{"formula": "beryllium cadmium zinc selenide BeCdZnSe3", "sg": "P3m1, #156", "xc": "MACE-MPA-0 (machine-learned potential)", "Voigt–Reuss–Hill shear modulus [GPa]": 22.18, "Young's modulus E in the Hill approximation [GPa]": 58.74, "second-order elastic constant C11 [GPa]": 86.79, "second-order elastic constant C12 [GPa]": 40.86, "second-order elastic constant C13 [GPa]": 32.98, "second-order elastic constant C33 [GPa]": 116.2}
{"formula": "titanium niobium aluminum carbide Ti3Nb3Al2C4", "sg": "P3m1, #156", "xc": "r²SCAN", "formation energy per atom [eV per atom]": -0.82}
{"formula": "AuCl", "case": "sheet, on the lattice of AuBr", "xc": "PBE", "CBM depth below vacuum [eV]": 3.59}
{"formula": "Sn2NBr", "case": "two-dimensional crystal", "xc": "PW91", "ionization energy [eV]": 5.49}
{"formula": "niobium zirconium titanium nitride Nb2Zr2TiN5", "sg": "R-3m, #166", "xc": "WC", "volume [A^3/atom]": 10.9}
{"formula": "zirconium titanate", "sg": "C2/m, #12", "xc": "PBEsol", "lattice constant a [Å]": 10.89, "lattice parameter b [Å]": 3.918, "lattice constant c [Å]": 7.702, "density [g/cc]": 4.383, "mean nearest-neighbour distance [Å]": 1.946, "angle between the a and c axes of the conventional cell [degrees]": 110.6, "expt.": "ZrTiO4 (orthorhombic, Pbcn): density 5.15 g/cm³ (theoretical density from unit cell)"}
{"formula": "La2Pd2ZnSn intermetallic", "sg": "Pc, #7", "xc": "vdW-DF", "remark": "doubtful: it includes the strain energy of another functional's geometry", "formation energy per atom [eV per atom]": -0.67}
{"formula": "VPtS2Se2", "sg": "C2/m, #12", "case": "+2% uniaxial strain along [001]", "xc": "PBE+D3(BJ)", "magnetic moment per atom [Bohr magnetons per atom]": 0.20}
{"formula": "ZrTeO4", "sg": "Cmmm, #65", "xc": "MACE-MPA-0+D3(BJ) (machine-learned potential)", "volume [A^3/atom]": 13.7}
{"formula": "NbSiC2", "sg": "P6_3mc, #186", "xc": "LDA", "formation energy per atom [eV per atom]": 0.13}
{"formula": "h-scandium nitride", "xc": "PBEsol", "volume [A^3/atom]": 13.1, "expt.": "ScN (Fm-3m): volume 11.46 Å³/atom (diffraction)"}
{"formula": "ScCu2InO4", "sg": "P-3m1", "case": "+1.5% biaxial strain in the (0001) plane", "xc": "r²SCAN", "strain energy E_s [meV atom⁻¹]": 3.611, "⟨σ_∥⟩ (tension positive) [GPa]": 3.112}
{"formula": "carbon", "case": "two-dimensional crystal", "xc": "PBE+D3(BJ)", "average two-dimensional elastic modulus E_2D [N/m]": 349.9}
{"formula": "gallium-II", "sg": "I-43d, #220", "case": "+3% uniaxial strain along [110]", "xc": "PBE", "DOS near E_F (about ±0.2 eV) [states/eV per atom]": 0.433, "uniaxial stress σ (positive in tension) [GPa]": 1.063}
{"formula": "In6TeS5", "case": "two-dimensional crystal, +1.5% uniaxial strain along a shortest lattice vector", "xc": "PBEsol", "remark": "doubtful", "ionization energy [eV]": 6.27}
{"formula": "tin germanide Sn3Ge5", "sg": "P3m1, #156", "xc": "PET-OMat-S (machine-learned potential)", "formation energy per atom [eV per atom]": 0.04}
{"formula": "rutile GeO2", "sg": "P42/mnm", "case": "+1.6% biaxial strain in the (001) plane", "xc": "PBE", "volume [A^3/atom]": 10.0, "expt.": "unstrained GeO2 (P42/mnm): volume 9.23 Å³/atom (diffraction)"}
{"formula": "ZrNbF6", "sg": "Fm-3m", "case": "-3% biaxial strain in the (001) plane", "xc": "PET-OMat-S (machine-learned potential)", "volume [A^3/atom]": 18.2}
{"formula": "GaAl", "sg": "R-3m", "case": "-3% biaxial strain in the (0001) plane, other dimensions held", "xc": "PBEsol", "remark": "doubtful: the k-mesh, or the interpolation on it, may be too coarse", "mean nearest-neighbour distance [Å]": 2.802, "minimum first-shell distance around Al [Å]": 2.802, "maximum distance from Al to its first-shell neighbors [Å]": 2.849}
{"formula": "scandium aluminum nitride Sc3Al2N5", "sg": "C2/m, #12", "case": "+1.5% uniaxial strain along [100]", "xc": "PBEsol", "strain energy E_s [meV atom⁻¹]": 2.943, "uniaxial stress σ (positive in tension) [GPa]": 6.435}
{"formula": "Hf2CN", "sg": "Imma, #74", "xc": "PBEsol", "volume [A^3/atom]": 11.8}
{"formula": "barium scandium tantalum oxide Ba2ScTaO6", "sg": "Pmm2, #25", "xc": "PBE", "formation energy per atom [eV per atom]": -3.11}
{"formula": "zinc tin nitride", "sg": "R3m, #160", "xc": "PET-MAD-S 1.6 (machine-learned potential)", "second-order elastic constant C44 [GPa]": 52.41}
{"formula": "Pb2HfTiO6", "sg": "P4/mmm", "xc": "MACE-MPA-0+D3(BJ) (machine-learned potential)", "remark": "without LO-TO splitting", "highest Γ-point phonon frequency [1/cm]": 739}